Computed values

r2SCAN predicts that calcium carbodiimide (CaCN2) (R-3m, #166) (5 GPa) has a cell length a of 3.584 Å, a unit-cell parameter c of 14.76 Å, a volumetric mass density of 2.430 g cm⁻³, a mean nearest-neighbour distance of 1.521 Å, a minimum distance from N to its nearest neighbors of 1.225 Å and a maximum distance from N to its first-shell neighbors of 1.225 Å. Experiment gives CaCN2 (R-3m) at ambient pressure a = 3.701, c = 14.714 Å (diffraction). Experiment gives CaCN2 (hexagonal, R-3m) at ambient pressure a density of 2.29 g/cm³ (298 K).